First-principles data

BLYP run on α-germanium telluride finished: rigidity modulus μ of the isotropic aggregate = 7.98 GPa, polycrystalline Young's modulus E = 19.9 GPa, isotropic transverse contraction ratio = 0.246, elastic constant C11 = 53.2 GPa, elastic constant C12 = 15.7 GPa, elastic constant C13 = 10.1 GPa [lab value: shear modulus = 20 GPa (resonant ultrasound spectroscopy at room temperature), Young's modulus = 50.9 GPa (resonant ultrasound spectroscopy at room temperature), Poisson's ratio = 0.27 (resonant ultrasound spectroscopy at room temperature)]
HSEsol run on LaAuSb2 in No. 129 finished: rigidity modulus μ of the isotropic aggregate = 39.2 GPa, polycrystalline Young's modulus E = 101 GPa, isotropic transverse contraction ratio = 0.286, elastic constant C11 = 140 GPa, elastic constant C12 = 58.3 GPa, elastic constant C13 = 53.1 GPa
SCAN run on B1 sodium iodide finished: rigidity modulus μ of the isotropic aggregate = 10.1 GPa, elastic constant C12 = 8.2 GPa, elastic constant C13 = 8.2 GPa [lab value: shear modulus = 8.4 GPa, C12 = 8.9 GPa (NaCl type, single crystal, 298 K)]